First-principles data

Crystal	Space group	Functional	Atomic volume [Å³ per atom]	experiment
Pt3Tl2	P63/mmc	r²SCAN	19.6	volume = 19.11 Å³/atom (diffraction)
Cu10BaP4	C2/m, no. 12	r²SCAN	14.3	-
SnMg26Se27	Fm-3m, no. 225	r2SCANh	20.7	-
Ru4In3MgO16	P2, no. 3	r²SCAN	11.4	-
CuPd6Sb	C2/m, no. 12	r²SCAN	15.2	-
Os4LaSb12	Im-3, no. 204	r2SCAN+rVV10	23.9	-
V3AlO9	C2/c, no. 15	r2SCAN+U	14.5	-
Cu5Si	R32, no. 155	r²SCAN	11.5	-
InSc3O2	Pmmn, no. 59	r2SCAN+rVV10	17.8	-
V2PdO6	C2/c, no. 15	r²SCAN	13.9	-
Sn2Ag7Li3	I4/mmm, no. 139	r²SCAN	17.6	-
ReTa	Pm-3m, no. 221	r²SCAN	16.2	-
Cd2Pb2As3N	C2	r2SCAN+rVV10	25.6	-
ZnCo2Zr2	Immm, no. 71	r²SCAN	15.8	-
Zn6Au4Ba	P-6m2, no. 187	r²SCAN	18.8	-
AlB2-type CrB2	P6/mmm, no. 191	GGA-PBEsol	7.5	volume = 7.82 Å³/atom (diffraction)
Ba3Fe2O6	I4/mmm	r2SCAN+rVV10	15.3	-
Ir3DyB2	P6/mmm, no. 191	r²SCAN	13.3	-
PtNi3Ge4	P21/m, no. 11	r²SCAN	14.1	-
Ga2Sr3O6	R3, no. 146	r²SCAN	16.3	-
Ti8Nb2Os	C2/m	r²SCAN	16.9	-
I-Cu2MoS4	I-42m	r2SCAN+rVV10	20.8	-
ZnTlAsO4	P21, no. 4	HSE	16.7	-
TiTh2O6	P212121, no. 19	r2SCAN+U	13.9	-